Simulation summary

- rhombohedral BaCO3 (R3m, #160): GGA-PBEsol mass density 4.386 g/cc, mean NN distance 1.583 angstrom, lattice parameter a 5.335 angstrom, lattice parameter c 9.093 angstrom, minimum nearest-neighbour distance for Ba 2.725 angstrom [measured: BaCO3 (witherite, Pnma): density 4.3 g/cm³]
- cubic Cs2CuF6 (Fm-3m, #225), -1% uniaxial deformation along [111]: vdW-DF-cx (remark: doubtful) strain energy per atom 9.527 meV atom⁻¹, σ (uniaxial, tension positive) -0.160 GPa
- Sc3InO6 (Pc): SevenNet-0+D3(BJ) (machine-learned potential) lowest optical phonon frequency at Γ (imaginary shown as negative) 102.5 cm-1
- Zn5S3SeTe (R3m): DFT-LDA θ_D^el 308.2 K
- monoclinic CSiSn2 (Cm, #8): TPSS density of electronic states g(E) within roughly 0.2 eV on either side of the Fermi level 0.161 states/eV per atom
- tetragonal SbSe5Ta (I4mm, #107): GGA-PBE E_form 0.01 eV per atom
- monoclinic AlGaIn2S6 (Cm, #8): GGA-PBEsol mass density 4.161 g/cc, mean NN distance 2.386 angstrom, lattice parameter a 15.54 angstrom, b lattice parameter 3.740 angstrom, lattice parameter c 7.298 angstrom, lattice parameter β (conventional cell) 102.6 °
- orthorhombic NbO4V (Cmmm, #65): LAK (remark: doubtful: the cells may be in different spin or electronic states, so their differences needn't come from the stated change) density of electronic states g(E) within roughly 0.2 eV on either side of the Fermi level 0.115 states/eV per atom, near-E_F spin polarization 86.92 %
- monoclinic Cu6S5Se (Cm, #8), ε_biax = -1.6% in the (010) plane: PET-OMat-S (machine-learned potential) volume per atom 17.1 Å3/atom
- orthorhombic MoO9Te2 (Cmmm, #65): MS2 average electron effective mass 0.36 m₀
- tetragonal MnNi6Pt (P4/mmm, #123): PW91 (remark: doubtful: it includes the strain energy of another functional's geometry) E_form -0.05 eV per atom
- tetragonal F2Mg, ε_biax = -0.5% in the (001) plane: GGA-PBEsol ε_s 5.3 [measured: unstrained F2Mg (P42/mnm): static permittivity 5.5]
- trigonal CoNiRuSi6 (P3m1, #156), ε_biax = +1% in the (0001) plane: MACE-MPA-0 (machine-learned potential) volume per atom 13.9 Å3/atom
- monoclinic MoS2Se2W (Pm, #6): PET-OMat-S (machine-learned potential) (remark: doubtful: it includes the strain energy of another functional's geometry) E_form -0.72 eV per atom
- GaInNSb (R3m): rVV10 volume per atom 21.2 Å3/atom
- tetragonal CoPW4 (P4/mcc, #124): GGA-PBE E_form -0.11 eV per atom
- trigonal S2Se4Sn3 (P-3m1, #164): rev-vdW-DF2 (remark: doubtful: it includes the strain energy of another functional's geometry) E_form -0.33 eV per atom
- monoclinic Ge2N4Si (Cc, #9), ε_biax = -4.5% in the (010) plane: LAK average electron effective mass 0.35 m₀
- orthorhombic Ni2SrTiZn (Amm2, #38), ε_biax = +2% in the (001) plane: GGA-PBEsol volume per atom 18.0 Å3/atom
- TiNiSi (F-43m): rev-vdW-DF2 volume per atom 14.3 Å3/atom [measured: TiNiSi (Pnma): volume 13.19 Å³/atom (diffraction)]
- monoclinic Al2In6N7Sb (Cm, #8): GGA-PBE volume per atom 16.5 Å3/atom
- tetragonal Cu4GdLaSn4 (P4mm, #99): PBE+U lattice parameter a 4.466 angstrom, lattice parameter c 10.76 angstrom
- tetragonal NaNbO3 (P4/mbm, #127): HSE06@PBE calculated bandgap energy 3.63 eV [measured: NaNbO3 (orthorhombic perovskite, Pbcm): band gap 3.45 eV]
- wurtzite GaSb (P63mc): LAK c11 -82.33 GPa, c12 207.2 GPa, c13 9.92 GPa, c33 121.0 GPa, c44 21.35 GPa
- trigonal AlAs2In (P-3m1, #164): r²SCAN density of electronic states g(E) within roughly 0.2 eV on either side of the Fermi level 0.443 states/eV per atom
- rhombohedral BGaP2 (R3m, #160), -1% uniaxial deformation along [0001]: GGA-PBEsol volume per atom 15.5 Å3/atom
- monoclinic I3P3Sb4 (Pm, #6), external pressure of 3 GPa: GGA-PBEsol maximum distance from Sb to its first-shell neighbors 3.199 angstrom, volume change -8.949 %
- monoclinic GePdPtSi (Pm, #6): SevenNet-l3i5 (machine-learned potential) volume per atom 16.1 Å3/atom
- trigonal FePd (P-3m1, #164): DFT-LDA density of electronic states g(E) within roughly 0.2 eV on either side of the Fermi level 1.086 states/eV per atom, average v_F 2.788 10⁵ m/s, near-E_F spin polarization -66.95 %, largest on-site spin moment 2.708 Bohr magnetons [measured: FePd (CuAu type, P4/mmm): ordered moment 2.9 μB (for Fe, ordered state)]
- tetragonal Ag2MnO5Si (P4/nmm, #129): PBE+U volume per atom 12.7 Å3/atom
- CsCl-type AgLu: r²SCAN density of electronic states g(E) within roughly 0.2 eV on either side of the Fermi level 0.523 states/eV per atom, average v_F 6.816 10⁵ m/s, G_VRH 33.35 GPa, modulus of elasticity (Hill average) 88.26 GPa, c11 114.8 GPa, c12 67.36 GPa
- 3R-MoSSe: optB88-vdW volume per atom 19.9 Å3/atom